Computed values

Compound	Space group	System	Method	Remark	Result	experimental value
SrCaTi2O6	P4/mmm, #123	-	r²SCAN	-	formation energy -3.5 eV per atom	-
tiemannite (mercury(II) selenide)	-	-	LDA	without LO-TO splitting	highest zone-center phonon frequency 137 cm⁻¹	highest zone-centre phonon = 132 cm⁻¹ (far-infrared reflectivity)
ilmenite zinc tin trioxide	-	-	LDA	-	formation energy -1.9 eV per atom	-
spinel LiTi2O4	-	biaxially strained by +3% in the (001) plane	GGA-PBE	-	density of states within about 0.4 eV of the Fermi level 0.356 states/eV per atom; energy relative to the unstrained cell 11.44 meV/atom; mean in-plane stress, positive in tension 5.646 GPa	-